Simulation summary

PdNiGe (space group #129), indium dopant on a nickel site, site fraction 1/8 | HSE06 hybrid DFT | N(E) within ~0.4 eV of E_F: 0.317 states/eV per atom
ZrSe2Cl2 (space group #12), freestanding sheet, number of layers: 1 | HSE06+D3 | electron affinity χ: 4.10 eV
PbSnSe2, freestanding sheet | DFT-LDA (remark: doubtful) | ionization potential (IP): 5.89 eV
GeS (germanium monosulfide) (space group #186), freestanding sheet, 3 monolayers | HSE06 hybrid DFT (remark: doubtful) | ionization potential (IP): 6.63 eV; vs measured: GeS (orthorhombic layered, Pnma): ionisation energy 5.74 eV (XPS)
Hf4S5Se2Te (space group #8), neutral vacant sulfur site (site 2 of 5), 24-site supercell | r2SCAN+rVV10 | N(E) within ~0.4 eV of E_F: 0.283 states/eV per atom
Mg3CdZn4S8 (space group P3m1) | r2SCAN+D4 | calculated largest spacing between adjacent energy levels near the Fermi level: 2.333 eV | calculated energy gap between occupied and unoccupied states: 2.333 eV
LiTaIrAl(110) (space group #216), 10.8 Å slab | EV93 | work function φ: 3.36 eV
La3As2S(11-20) (space group #164), 12.8 Å slab | GGA-PBEsol | surface energy: 1.20 J/m²
ZrFeGa (space group #189) | MACE-MPA-0 (machine-learned potential) | elastic stiffness c44: 67.45 GPa | maximum phonon frequency at Γ (simulation cell): 201.0 cm-1 | Hill-averaged Poisson ratio: 0.321 | longitudinal sound velocity v_l (polycrystalline): 4.963 km/s | polycrystalline shear wave velocity: 2.547 km/s | elastic-constant Debye temperature T_D: 338.6 K
Mg2Zn4S3Se3 (space group #6), neutral zinc interstitial, relative to the pure elements, supercell of 24 atoms | optB88-vdW (remark: doubtful: it includes the strain energy of another functional's geometry) | defect formation enthalpy ΔH_f: 3.08 eV
ZrNb2MoS8 (space group P3m1), neutral S vacancy (site 6 of 8), 36-atom cell | HSE06 hybrid DFT (remark: doubtful: the cells may differ in a second way, such as a distortion that only some of them made, so their differences needn't come from the stated change) | N(E) within ~0.4 eV of E_F: 0.240 states/eV per atom | spin polarisation in the vicinity of the Fermi level: -38.15 %
PtNiCu2 (space group #119) | GGA-PBEsol | B_0: 213 GPa
Hf3TiBi2P2(11-20) (space group #156), 9.4 Å slab | GAM | N(E) within ~0.2 eV of E_F: 0.531 states/eV per atom
CuGa2AsSe2(100) (space group #36), 11.9 Å slab | SG4 | ionization potential (IP): 4.49 eV
Nb2SSeTe2 (space group #156), neutral vacant selenium site, relative to the pure elements, supercell of 24 atoms | r2SCAN-L (remark: doubtful: it includes the strain energy of another functional's geometry) | defect formation enthalpy ΔH_f: 2.32 eV
Mg6SiO8 (space group Fm-3m), Sb substituting for Mg, 1 in 12 | PBE0 (remark: doubtful: the run may have ended in a false, metastable or unconverged electronic or spin state) | calculated largest spacing between adjacent energy levels near the Fermi level: 2.375 eV | calculated energy gap between occupied and unoccupied states: 0.000 eV | total spin magnetic moment of the cell: 0.000 μB | largest on-site spin moment: 0.000 μB